First-principles data

DFT-PBEsol predicts that KNaB2O4 (R32) has a computed Eg^dir of 4.03 eV. PBEsol with the coupling to phonons gives LaCoC2 (Amm2) a Sommerfeld coefficient of 4.34 mJ/(mol K²). DFT-r2SCAN predicts that B2 PdBe has a net magnetic moment μ of 0.00 μ_B/atom. DFT-HSE06 predicts that Tl5S2I (I4/mcm) has a computed E_gap of 1.13 eV. r²SCAN+U predicts that Sr2CoMoO6 (P-1) has a net magnetic moment μ of 0.00 μ_B/atom. DFT-r2SCAN gives Na3PO4 (Cmcm) an electronic dielectric constant of 2.14. DFT-PBEsol gives Ca2Mg17 (R-3m) an average volume per atom of 24.7 Å^3/atom. DFT-r2SCAN gives Pb2ZrS4 (I4/mmm) an electronic dielectric constant of 10.67. r²SCAN, for one domain at 0 K gives vuagnatite (CaAlSiO4(OH)) a magnitude of the longitudinal piezoelectric coefficient d33 along c of 0.0 pC/N. r²SCAN+rVV10 gives CaAlGe (P-6m2) an average volume per atom of 22.6 Å^3/atom. HSE06 with spin-orbit coupling predicts that NaAuTe (Pnma) has a ΔEg (smallest vertical gap minus band gap, HSE06 with SOC) of 0.10 eV and a HSE06 energy gap without minus with spin-orbit interaction of 0.22 eV. DFT-r2SCAN predicts that CaIn2Sn (P4/mmm) has a net magnetic moment μ of 0.00 μ_B/atom. DFT-PBEsol predicts that Mo2TcAl2Si4 (I4/mmm) has an E_f of -0.54 eV/atom. PBEsol, quasi-harmonic to first order gives Na12BeTe3F8 (I-43m) a direction-averaged linear CTE at 300 K from PBEsol of 33.7 10⁻⁶/K, a PBEsol Grüneisen parameter γ at 300 K of 1.54 and an isochoric thermal pressure coefficient at 300 K calculated with the PBEsol functional of 3.28 MPa/K. DFT (LDA) predicts that YTiNbO6 (P21/c) has an E_f of -3.49 eV/atom. DFT-r2SCAN predicts that CaMgTi2O6 (R3) has an average volume per atom of 10.9 Å^3/atom. r²SCAN+D4 predicts that Bi2Ti2S5 (P-3m1) has a computed E_gap of 0.00 eV. DFT-r2SCAN predicts that DyPd2Ga3 (P6/mmm) has an E_f of -0.79 eV/atom. In the lab, BaTiS3 (P63/mmc) shows a volume of 22.92 Å³/atom (diffraction). r²SCAN+rVV10 gives barium titanium sulfide (P63mc) an average volume per atom of 22.9 Å^3/atom. DFT-HSE06 gives W2MoSe6 (P-62m) a computed E_gap of 1.81 eV. DFT-HSE06 predicts that TiNbSbO6 (P21/c) has a computed E_gap of 2.94 eV. DFT-r2SCAN gives HfNbCAs (P-3m1) a computed E_gap of 0.00 eV. DFT-r2SCAN predicts that CaNi4B (P6/mmm) has a solar absorptivity of a planar surface of 40 %, a quasi-static Q_LSPR (−ε1/ε2) at 633 nm of 0.28, a R(633 nm) of 58 %, a visible light transmission (VLT) at 10 nm film thickness of 26 % and a 633 nm reflectivity contrast between light polarizations of 16 points. r²SCAN, from the optical spectrum predicts that Li4Au2InGe (P-4m2) has a Drude plasma frequency of 6.07 eV. DFT-r2SCAN gives K3Ba3AsP2 (P-62m) an E_f of -0.86 eV/atom. r²SCAN+rVV10 gives NaLiPdP2 (Cmcm) an average volume per atom of 18.3 Å^3/atom. optB86b-vdW gives Ta2PSe2 (P-3m1) an average volume per atom of 20.2 Å^3/atom. DFT-HSE06 gives indium gallium zinc oxide (P2/m) a net magnetic moment μ of 0.00 μ_B/atom. DFT-HSE06 predicts that LiPbLaSe3 (Imm2) has a computed E_gap of 2.34 eV. an independent-particle absorption spectrum (r²SCAN, shifted to HSE06's gap) predicts that CuAuS (Fd-3m) has a photon energy at which the absorption coefficient reaches 1 μm⁻¹ of 2.66 eV, an ε∞ (IPA) of 6.30, a polarization anisotropy of the absorption onset of 0.00 eV and a computed energy of the absorption threshold above the fundamental gap of 0.00 eV. r²SCANh gives ordered Hg0.5Zn0.5Se (P-4m2) an average volume per atom of 25.8 Å^3/atom. DFT-r2SCAN gives K3NbWO7 (Cm) a mass per unit volume of 4.89 g/cm³, an energy relative to the most stable decomposition products of 43 meV atom⁻¹ and a cohesive energy per atom of 5.57 eV/atom.